## KNa2TlBr4 [R-3m]
r²SCAN+rVV10 results
magnetic moment per atom: 0.00 Bohr magnetons per atom

## KLiMn2O5 [P1]
r²SCAN+U results
heat of formation: -2.00 eV per atom

## Ni3S2 [Cmcm]
r2SCAN results
volume: 12.0 Å^3/atom
measured: Ni3S2 (R32): volume = 13.60 Å³/atom (diffraction)

## LiZrCoSn [F-43m]
PBE results
heat of formation: -0.49 eV per atom

## ScMn6Ga2Ge4 [P6/mmm]
PBE results
volume: 14.2 Å^3/atom

## Lu3S4 [Cmmm]
r2SCAN results
calculated density: 7.01 g/cc
cohesion energy: 5.82 eV per atom
Fermi-level density of states: 0.208 per eV per atom

## Pt3Al2 [C2/m]
PBE results
magnetic moment per atom: 0.00 Bohr magnetons per atom

## BaAgAl2Sn [P4/nmm]
r²SCAN+rVV10 results
calculated density: 5.55 g/cc
energy relative to competing phases: 35 meV per atom
cohesion energy: 3.62 eV per atom
Fermi-level density of states: 0.37 per eV per atom

## CoAsO4 [I-4], element: Li
r²SCAN+U results
average Li binding energy at interstitial sites: 4.44 eV per atom
average open-circuit voltage (OCV) for Li insertion: 4.44 V
ΔV/V_0 on Li insertion: -8.7 %
incorporated Li content x (atoms/f.u.): 1
energy above competing phases after full Li insertion: 15 meV per atom

## RuVO4 [Cm]
r2SCAN results
heat of formation: -1.91 eV per atom

## Mg2SnSe4 [I-4]
HSEsol results
heat of formation: -0.94 eV per atom

## KLi4Br5 [I-4]
r2SCAN results
volume: 28.4 Å^3/atom

## cubic RbMgF3
r2SCAN results
heat of formation: -3.54 eV per atom

## BaSr2UO6 [Pc]
HSE06 results
calculated smallest direct gap: 4.21 eV

## KAuTe2 [C2/m]
rev-vdW-DF2 results
magnetic moment per atom: 0.00 Bohr magnetons per atom

## Fe2P2O7 [C2/m]
r²SCAN+U results
calculated E_g: 3.21 eV

## Cs2AgMoCl6 [Fm-3m]
r²SCAN+rVV10 results
magnetic moment per atom: 0.00 Bohr magnetons per atom

## K2InBi [P4_1]
r2SCAN results
magnetic moment per atom: 0.00 Bohr magnetons per atom

## ordered Na0.2Li0.8F [I4/m]
the Bethe-Salpeter equation (on r²SCAN's bands) results
Bethe-Salpeter binding energy E_b of the first singlet exciton: 2.174 eV
energy of the first bright exciton relative to the lowest singlet exciton: 0.000 meV
first bright exciton's total oscillator strength: 6.91 per nm³
oscillator strength of the first bright exciton along its strongest polarization direction: 20.7 per nm³
singlet–triplet exchange splitting of the lowest exciton: 322.7 meV

## LiLuF4 [I4_1/a]
r²SCAN+U results
calculated density: 6.24 g/cc
energy relative to competing phases: -23 meV per atom
measured: density = 6.186 g/cm³ (scheelite, 300 K)

## RbTl3S4 [P4/mcc]
r²SCAN+rVV10 results
modulus of rigidity (G): 15.6 GPa
Young's modulus of elasticity: 39.9 GPa

## ScIrInAl4 [P4/mmm]
r2SCAN results
heat of formation: -0.66 eV per atom

## BaMn2O3 [Immm]
DFT (HSE06) results
bandgap of the HSE06 calculation used as input to G0W0: 2.67 eV

## La3Te4 [C2/m]
r2SCAN results
calculated density: 5.59 g/cc
energy relative to competing phases: 28 meV per atom
cohesion energy: 4.83 eV per atom
Fermi-level density of states: 0.39 per eV per atom

## MnFeCo3 [C2/m]
r2SCAN results
calculated density: 8.26 g/cc
cohesion energy: 4.60 eV per atom
Fermi-level density of states: 0.29 per eV per atom

## BaLaON [P2_1/c]
PBE results
volume: 20.2 Å^3/atom

## NaBaPt2As2 [P-3m1]
r2SCAN results
heat of formation: -0.78 eV per atom

## CsTbCdSe3 [Cmcm]
r2SCAN results
calculated density: 5.52 g/cc
energy relative to competing phases: -8 meV per atom
measured: density = 5.682 g/cm³ (orthorhombic, 153 K, X-ray density)

## ScVMoCrC4 [P3m1], spin polarisation off
r2SCAN results
heat of formation: -0.28 eV per atom

## Ce2IrPt4Si3 [Ibam]
r2SCAN results
calculated density: 12.31 g/cc
energy relative to competing phases: 17 meV per atom
cohesion energy: 6.33 eV per atom
Fermi-level density of states: 0.60 per eV per atom

## Sr2MnGeO6 [Fm-3m]
r2SCAN results
magnetic moment per atom: 0.00 Bohr magnetons per atom

## Li3BeO(PO4) [Pna2_1]
HSE06 results
volume: 9.0 Å^3/atom